compound	space group	case	method	remark	result	measured
BaHfP2	R-3m, no. 166	-	vdW-DF-C09	-	mean atomic volume 23.8 A^3/atom	-
Mg2CdHgZn2Te6	P2, no. 3	+1.2% (001) biaxial strain	hybrid DFT (HSE06)	-	mean atomic volume 29.5 A^3/atom	-
TaIr5	Cmmm, no. 65	-0.75% (001) biaxial strain	LDA (VWN)	-	calculated E_gap 0.00 eV	-
ordered In0.5Ga0.5As0.5Sb0.5	Cc, no. 9	-	hybrid DFT (HSE06)	-	calculated E_gap 0.51 eV	-
Cs2HfF6	P-3m1, no. 164	-	hybrid DFT (HSE06)	-	calculated E_gap 9.58 eV	-
ordered InAs0.8Sb0.2	R3m, no. 160	+0.75% uniaxial strain parallel to [11-20]	PET-MAD-S 1.6 (machine-learned potential)	without LO-TO splitting	highest phonon wavenumber at q = 0 (without LO–TO splitting) 224 1/cm	-
La2Zn3NiAl2	P3m1, no. 156	-	PET-OMat-S (machine-learned potential)	-	GH 31.93 GPa; modulus of elasticity (Hill average) 82.49 GPa; elastic constant C11 124.2 GPa; elastic constant C12 49.48 GPa; elastic constant C13 48.40 GPa; elastic constant C33 73.64 GPa	-
CoCuPd8	Cmmm, no. 65	-	DFT (r2SCAN)	-	density ρ 11.30 g/cm³; average nearest-neighbor distance 2.663 Å; lattice parameter a 3.915 Å; unit cell dimension b 18.67 Å; unit cell dimension c 3.917 Å; average nearest-neighbor distance at the 12-coordinate Pd site 2.747 Å	-
D019 Ti3Sn	P63/mmc	-	HSE12s	-	mean atomic volume 17.6 A^3/atom	-
Ga3AlN3P	R3m, no. 160	-1% (0001) biaxial strain	DFT (r2SCAN)	-	strain-induced change in total energy 3.111 meV atom⁻¹; ⟨σ∥⟩ (tension positive) -3.724 GPa	-
SrRuO4F	C2/m, no. 12	keeping the CaRuO4F lattice	AM05	-	calculated E_gap 0.00 eV	-
rhombohedral WS2	-	at a pressure of 1.5 GPa	DFT (LDA)	-	mean atomic volume 16.6 A^3/atom	WS2 (R3m) at ambient pressure: volume 17.74 Å³/atom (diffraction)
TiWC	Cm	-	DFT (r2SCAN)	-	average nearest-neighbor distance at the 3-coordinate W site 2.104 Å	-
TiTaGaC	P-3m1, no. 164	-	MACE-MPA-0 (machine-learned potential)	without LO-TO splitting	highest phonon wavenumber at q = 0 (without LO–TO splitting) 580 1/cm	-
Au3BiTe4	C2/m, no. 12	-	HISS	-	near-Fermi-level density of states (DOS, window half-width ≈ 0.2 eV) 0.170 states/eV per atom	-
NbTi2Ru3	P4/mmm, no. 123	-	PET-OMAD-S (machine-learned potential)	-	lowest q = 0 optical phonon frequency ν_opt (minus sign if imaginary) 103.7 1/cm	-
AgCuTl2S4	I-42m, no. 121	+2.4% (001) biaxial strain	DFT (r2SCAN)	-	lowest q = 0 optical phonon frequency ν_opt (minus sign if imaginary) 42.89 1/cm	-
Ca2SnS3	P-3m1, no. 164	-	PET-MAD-S 1.6 (machine-learned potential)	-	GH 36.75 GPa; modulus of elasticity (Hill average) 91.22 GPa; elastic constant C11 101.4 GPa; elastic constant C12 30.08 GPa; elastic constant C13 41.19 GPa; elastic constant C33 101.0 GPa	-
Zr4GeC2S	P-6m2, no. 187	-	DFT-PBEsol	-	lowest q = 0 optical phonon frequency ν_opt (minus sign if imaginary) 93.08 1/cm; ρab (phonon-limited, 300 K) 41.42 uOhm cm; c-axis electron-phonon resistivity at 300 K 62.06 uOhm cm; total EPC strength λ 0.674; 300 K electron mean free path 4.981 nm	-
CdSnN2	I-42d, no. 122	keeping the CdGeN2 lattice	DFT (r2SCAN)	-	lowest q = 0 optical phonon frequency ν_opt (minus sign if imaginary) 81.33 1/cm	-
Co4Rh	I4/m, no. 87	-	DFT (r2SCAN)	-	lowest q = 0 optical phonon frequency ν_opt (minus sign if imaginary) 174.5 1/cm	-
SrIr2As2	I4/mmm	-	HSE12s	-	calculated E_gap 0.00 eV	-
AgInSn	R-3m, no. 166	-	DFT (r2SCAN)	-	ρ0λ along c 10.83 10⁻¹⁶ Ω m²	-
ordered In0.75Ga0.25As0.25P0.25Sb0.5	Cm, no. 8	-1% (001) biaxial strain	DFT (r2SCAN)	without LO-TO splitting	highest phonon wavenumber at q = 0 (without LO–TO splitting) 337 1/cm	-